DFT (LDA) run on marcasite-type osmium diantimonide finished: V/N = 20.7 Å³/atom; vs measured: volume = 21.24 Å³/atom (298 K, diffraction)
PET-MAD-S 1.6 (machine-learned potential) run on In3GaP4 (Cm), +1% (100) biaxial strain, out-of-plane dimension fixed finished: strain energy E_s = 2.522 meV per atom, average in-plane stress (σ_xx + σ_yy)/2 (tensile > 0) = 1.603 GPa
DFT (PBEsol) run on Si7C (P-43m) finished: ν (Hill average) = 0.238, empirical-model Hv = 10.58 GPa, polycrystalline longitudinal sound velocity = 8.991 km/s, polycrystalline transverse sound velocity = 5.274 km/s, θ_D from the mean sound velocity = 674.4 K
MS2 run on PbMgSSe (P-6m2) finished: harmonic average of the effective mass of holes over crystal directions = 0.560 m_e
PW91 run on InAlO3 (Cm), [001] axis strained uniaxially by -0.75% (remark: doubtful) finished: harmonic average of the effective mass of holes over crystal directions = 3.182 m_e
DFT (PBEsol) run on Tl2Ga2SeTe3 (Pma2) finished: V/N = 29.2 Å³/atom
DFT (PBE) run on In2GaSb3 (I-4m2) finished: K_0 = 39 GPa
DFT (LDA) run on chromium(III) nitride (I4/mmm), -0.5% (001) biaxial strain finished: net spin moment = 0.00 Bohr magnetons per atom
rigid-ion Morse (force field) run on BST 50/50 (Pmm2), -0.5% (100) biaxial strain (remark: doubtful) finished: strain energy E_s = 0.461 meV per atom, average in-plane stress (σ_xx + σ_yy)/2 (tensile > 0) = -1.207 GPa
PET-OMAD-S (machine-learned potential) run on θ-TaN (P-6m2) finished: Voigt–Reuss–Hill shear modulus = 200.4 GPa, Young's modulus (Voigt–Reuss–Hill average) = 495.9 GPa, elastic tensor component C11 = 564.7 GPa, elastic tensor component C12 = 181.9 GPa, elastic tensor component C13 = 160.6 GPa, elastic tensor component C33 = 706.3 GPa; vs measured: TaN (hexagonal): Young's modulus = 590 GPa
PBE+D3(BJ) run on W4SSe7 (P3m1) finished: harmonic average of the effective mass of holes over crystal directions = 0.965 m_e
PBE0 run on ScGaAl2N4 (P3m1), +1.5% (0001) biaxial strain finished: theoretical energy gap = 5.06 eV